Calculated properties

ordered Mg0.4Hg0.4Zn0.2Te (R3m) by DFT-PBEsol -> mean atomic volume 33 Å³ per atom
AgNi2Sn6 (C2/m), (001) biaxial strain, ε = +1.5% by PET-MAD-S 1.6 (machine-learned potential) -> mean atomic volume 22 Å³ per atom
Ag2PuCl6 (C2/m) by DFT-PBEsol -> mean atomic volume 26 Å³ per atom
Ge4NbTi2Zr3 (Amm2), (100) biaxial strain, ε = +0.8% by PET-MAD-S 1.6 (machine-learned potential) -> mean atomic volume 18 Å³ per atom
O2SrZn (R-3m), (10-10) biaxial strain, ε = +2% by DFT-HSE06 -> mean atomic volume 19 Å³ per atom; vs experimental value: unstrained O2SrZn (Pnma): volume = 13.90 Å³/atom (diffraction)
ordered Ga0.25Al0.75As0.25Sb0.75 (P3m1) by DFT-PBEsol -> mean atomic volume 28 Å³ per atom
ordered CdSnS0.5Te1.5 (Pmmm) by AM05 -> mean atomic volume 27 Å³ per atom
C10H14O4Pt (P-1) by r2SCAN+rVV10 -> mean atomic volume 9 Å³ per atom; vs experimental value: volume = 9.54 Å³/atom (200 K, diffraction)
rutile O2V (P42/mnm) by DFT-r2SCAN -> mean atomic volume 10 Å³ per atom; vs experimental value: volume = 9.77 Å³/atom (diffraction)
Al2BIn2N5 (I-4m2) by PET-OMAD-S (machine-learned potential) -> mean atomic volume 11 Å³ per atom
InNaS (R-3m) by DFT-r2SCAN -> mean atomic volume 28 Å³ per atom
C2H6N10S2 (P-1) by r2SCAN+D3(BJ) -> mean atomic volume 10 Å³ per atom
TaNbC2 (P-6m2), at 5 GPa by MS0 -> mean atomic volume 11 Å³ per atom
MoN2Ta (P-6m2) by DFT-r2SCAN -> mean atomic volume 10 Å³ per atom
Ga6LaNi3Pt (Amm2) by DFT-PBEsol -> mean atomic volume 15 Å³ per atom
Cr8Ir (I4/mmm), +3% uniaxial strain along [001] by DFT-PBEsol -> mean atomic volume 12 Å³ per atom
Ga4Se3S (P63mc), at 1.5 GPa by r2SCAN+D3(BJ) -> mean atomic volume 23 Å³ per atom
NbRu2Zn (Fm-3m) by SCAN -> mean atomic volume 14 Å³ per atom
AuBiIn2Sn (P3m1), (0001) biaxial strain, ε = +1.5% by PET-OMat-S (machine-learned potential) -> mean atomic volume 29 Å³ per atom
L11 CuPt (R-3m), -1% strain applied along the [11-20] axis by DFT-r2SCAN -> mean atomic volume 14 Å³ per atom
Fe7Mn (Fm-3m) by DFT-r2SCAN -> mean atomic volume 12 Å³ per atom
ordered Ga2.5Al0.5NAs2 (Cm) by DFT-r2SCAN -> mean atomic volume 18 Å³ per atom
Nb2Ni (Cmmm), Cmmm-ordered by optPBE-vdW -> mean atomic volume 16 Å³ per atom
Cd3PbS4 (Pm) by DFT (LDA) -> mean atomic volume 25 Å³ per atom